DFT results

At the r2SCAN level, half-Heusler TiRhSb shows a relative energy of the ZrBeSi-type form of 319 meV per atom.
At the the RPA on the spins' coupling (on r²SCAN+U's orbitals) level, rhombohedral Mg2 Mn1 O6 W1 (space group R3) shows a lead of parallel spins by the RPA of -7 meV per magnetic atom.
According to r2SCAN, orthorhombic Mo1 N2 Ti1 (space group Pnma) has a net magnetic moment of 0.0 μB/atom.
According to r2SCAN, the (10-10) surface of hexagonal Fe3 Si1 Zr2 (space group P63/mmc) has a work function of 3.9 eV.
At the r2SCAN level, orthorhombic Na1 Pb2 Rh1 (space group Cmcm) shows a net magnetic moment of 0.0 μB/atom.
According to AFQMC on cohesion (against r²SCAN), monoclinic As3 Be2 Ge2 P1 (space group C2) has a correction by AFQMC to the cohesive energy of 0.02 eV per atom.
At the r²SCAN+U+rVV10 level, Mn3(SeO3)4 (space group P-1) shows a density of 4.22 g/cm³ and an energy above competing phases of 42 meV/atom.
According to r2SCAN, the (1 1 3) surface of orthorhombic Rh1 Ti5 (space group Cmcm) has a surface energy of 2.0 J/m2.
Experimentally, GeO2 (Pbcn) has a bulk modulus of 256 GPa (powder, diamond-anvil X-ray diffraction). At the r2SCAN level, α-PbO2-type germania (space group Pbcn) shows a bulk modulus of 263 GPa.
At the r2SCAN level, the (10-11) surface of trigonal Ni3 O9 Sr4 (space group P321) (remark: may be polar) shows a surface energy of 1.1 J/m2.
According to r2SCAN, monoclinic B2 Pt5 (space group C2/c) has a bulk modulus of 241 GPa.
At the r²SCAN+rVV10 level, the (0001) surface of rhombohedral Li5 Se8 Zr3 (space group R-3m) shows a surface energy of 0.5 J/m2.
According to PBEsol+DMFT at 600 K with a fixed double counting, rhombohedral Fe3 Ge2 (space group R-3m) (double counting: fixed, bands: pbesol, kelvin: 600) has a magnetic ions' share of the states at the poorer edge of the gap by DMFT, taken as 0 if there is no gap or a wide band sets it of 0.00 %.
According to r2SCAN, the (1 2 1) surface of orthorhombic Ca1 Nb1 O3 (space group Pnma) has a work function of 3.0 eV.
According to r2SCAN, orthorhombic Cs2 Ga1 Li3 O4 (space group Ibam) has a net magnetic moment of 0.0 μB/atom.
According to r2SCAN, the (1 1 4) surface of tetragonal Fe9 La1 Si4 (space group I4/mcm) has a surface energy of 1.9 J/m2.
At the TASK level, monoclinic Cl1 K3 Te1 (space group P21/m) shows a calculated excess of the least direct gap over the band gap in TASK of 0.00 eV.
At the r2SCAN level, β-tin tetraborate shows a calculated band gap of 4.1 eV.
At the the RPA on the volume (on r²SCAN's orbitals) level, tetragonal Ge1 Te1 Th1 (space group I4/mmm) shows a volume by the RPA of 26.78 Å³ per atom.
Experimentally, BeSiN2 (Pna21) has a density of 3.24 g/cm³ (298 K, X-ray). According to derived from the RPA on the volume (on r²SCAN's orbitals), orthorhombic BeSiN2 (space group Pna21) has a density by the RPA of 3.232 g/cm³.
At the PBEsol level, the (01-11) surface of trigonal Cr2 Ga1 V3 (space group P-3m1) (without spin polarization) shows a work function of 4.1 eV.
According to r²SCAN+rVV10, tetragonal As1 Ba4 O1 Sb1 (space group I4mm) has a net magnetic moment of 0.0 μB/atom.
At the r²SCAN+rVV10 level, monoclinic ordered Zr0.5Ti0.5Se2 (space group P2/m) shows a density of 5.28 g/cm³, an energy above competing phases of 20 meV/atom, a cohesive energy of 5.03 eV/atom and a states at Fermi level of 0.03 per eV per atom.
According to r2SCAN, the (001) surface of V4O7 (space group P-1) has a surface energy of 1.1 J/m2.
According to r2SCAN, the (0001) surface of Sr2SF2 (space group P-3m1) has a surface energy of 0.5 J/m2.
At the r2SCAN level, cubic Cu3 Ni4 O12 Tm1 (space group Im-3) shows a formation energy of -1.3 eV/atom.
In the lab, In1 K1 Se2 (C2/c) shows a volume of 31.17 Å³/atom (diffraction). At the HSE06 level, orthorhombic In1 K1 Se2 (space group Fdd2) shows a volume of 33 Å³/atom.
According to r²SCAN's bands and phonons, by Fröhlich's formula, SrSi7P10 (space group P1) has a Fröhlich coupling α of the more strongly coupled carrier, with r2SCAN's phonons of 1.5.
As measured, O5 Sr2 W1 (Pna21) has a band gap of 4.0 eV (powder, UV-vis diffuse reflectance). According to G0W0 with spin-orbit coupling, monoclinic O5 Sr2 W1 (space group C2/m) has a calculated band gap of 4.7 eV.
At the PBEsol+DMFT at 600 K with a fixed double counting level, cubic B6 Co21 Ta2 (space group Fm-3m) shows a magnetic ions' share of the states at the poorer edge of the gap by DMFT, taken as 0 if there is no gap or a wide band sets it of 0.00 % and a mean lasting moment of the Co atoms by DMFT of 0.42 μB.
According to r2SCAN, Li3SrPd (space group P-1) has a volume of 23 Å³/atom.
According to r²SCAN+rVV10, the (2 0 1) surface of monoclinic Cu1 Sc1 Se2 (space group C2/m) has a surface energy of 0.5 J/m2.